Computed values

[DFT-HSE06] L12 Pt3Pd (remark: without LO-TO splitting): top zone-centre optical mode = 209 cm-1
[r²SCAN+rVV10] Sn2BiSbTe5 (R3m, #160): lowest optical phonon frequency at Γ (imaginary shown as negative) = 24.58 cm-1
[PBEsol+SOC] Ca2Cu3Sb (R-3m), on the lattice of Ca2Pd3Sb: computed bandgap energy = 0.0 eV
[PET-OMat-S (machine-learned potential)] Cs2MoF5 (P4/mmm), +0.75% biaxial strain in the (001) plane (remark: not the ground state): lowest optical phonon frequency at Γ (imaginary shown as negative) = 33.69 cm-1
[DFT-r2SCAN] Ta4Mo (R-3m, #166): out-of-plane (c-axis) ρλ product = 7.110 10⁻¹⁶ Ω m²
[DFT-PBEsol] Cs2TaNbO6 (R3m, #160) (remark: doubtful: the cell is unstable against strain in DFT): C11 = 172.7 GPa, C12 = 55.09 GPa, C13 = 17.76 GPa, C33 = 184.3 GPa, C44 = 8.29 GPa
[DFT-r2SCAN] Sc3Se (Cmcm, #63): Debye temperature from elastic wave velocities = 384.8 K
[DFT-PBEsol] Sn2HfSiO6 (R3, #146), -2% equibiaxial strain in (0001): computed min. direct gap = 3.199 eV
[SCAN] SnHgSeTe (P6_3mc, #186) (remark: doubtful: it includes the strain energy of another functional's geometry): ΔH_f = -0.1 eV/atom
[TASK] CsNbO3 (P4mm, #99) (remark: doubtful): electron band mass = 0.54 m_0
[r²SCAN+D3(BJ)] Ta2Se (P4/nmm, #129), +2.4% strain along the [100] axis, no transverse cell relaxation: lowest optical phonon frequency at Γ (imaginary shown as negative) = 42.73 cm-1
[DFT-r2SCAN] Fe3Al2Sn (P-3m1, #164) (remark: doubtful): ΔH_f = 0.1 eV/atom
[rVV10] SrMgAl4 (P6/mmm), -1% uniaxial strain along [11-20]: density of electronic states g(E) within roughly 0.2 eV on either side of the Fermi level = 0.511 states/eV per atom
[TM] Mg2Si (Fm-3m), -2% biaxial strain in the (111) plane: computed bandgap energy = 0.0 eV [observed: unstrained Mg2Si (antifluorite, Fm-3m): band gap = 0.77 eV (0 K, indirect)]
[DFT (LDA)] CsInC2S6 (R-3, #148) (remark: doubtful): one-third of the trace of the high-frequency dielectric tensor = 5.586, long-wavelength index of refraction (isotropic average) = 2.364
[PET-OMat-S (machine-learned potential)] WPt (P-1, #2): ΔH_f = -0.2 eV/atom
[DFT-PBEsol] Sc3In3GaN7 (R3m, #160), +1% equibiaxial strain in (0001) (remark: doubtful): one-third of the trace of the high-frequency dielectric tensor = 10.35, long-wavelength index of refraction (isotropic average) = 3.217
[DFT-HSE06] MgZn3S2Se2 (R3m, #160): computed bandgap energy = 2.7 eV
[BLYP] SrRhO6I (P312, #149): hole eff. mass (directional harmonic avg.) = 1.590 m_0, arithmetic mean of the Voigt and Reuss shear moduli = 39.18 GPa, Hill-averaged Young's modulus = 100.6 GPa, C11 = 165.5 GPa, C12 = 71.87 GPa
[r²SCAN+D4] Ba2CdF6 (P-3m1, #164): V/N = 16 A^3/atom
[PET-OMat-S (machine-learned potential)] Zr3Si3N8 (R-3m, #166): bulk modulus K = 210 GPa
[rVV10] V2SSe2Te (P3m1, #156): magnetization M = 0.3 μB per atom
[DFT-HSE06] CuAt (F-43m, #216): a-axis length = 6.307 Å, volumetric mass density = 7.240 g/cm³, average nearest-neighbor distance ⟨d_NN⟩ = 2.731 Å
[DFT-HSE06] Sn4PbGeSi2 (Cm, #8), +1.5% equibiaxial strain in (001): density of electronic states g(E) within roughly 0.2 eV on either side of the Fermi level = 0.042 states/eV per atom, E_strain = 3.727 meV/atom, mean biaxial stress (tension positive) = 1.308 GPa
[HISS] Ni3Pb (Pm-3m, #221): density of electronic states g(E) within roughly 0.2 eV on either side of the Fermi level = 0.312 states/eV per atom, avg. Fermi velocity v_F = 2.949 10⁵ m/s
[MACE-MPA-0+D3(BJ) (machine-learned potential)] Sb2Te2S (C2/m, #12): Γ-point frequency of the computational cell's topmost phonon branch = 222.0 cm-1
[DFT-PBEsol] antifluorite Na2S (Fm-3m, #225): V/N = 23 A^3/atom [observed: volume = 23.39 Å³/atom (diffraction)]
[DFT-r2SCAN] Gd3GaO (Pm-3m), -1.2% uniaxial strain along [001] (remark: not the ground state): magnetization M = 4.4 μB per atom
[DFT-PBEsol] CdGe2ZnO4 (Pm, #6): Γ-point frequency of the computational cell's topmost phonon branch = 644.9 cm-1
[RPA@r²SCAN] KNaPH (P3m1, #156): ΔH_f = -0.4 eV/atom
[DFT-PBEsol] LiBeAs (P-6m2, #187): V/N = 14 A^3/atom [observed: LiBeAs (P4/nmm): volume = 14.57 Å³/atom (diffraction)]
[DFT-r2SCAN] YNbS4 (P2/c, #13), constrained to the LaNbS4 lattice (remark: without LO-TO splitting): top zone-centre optical mode = 395 cm-1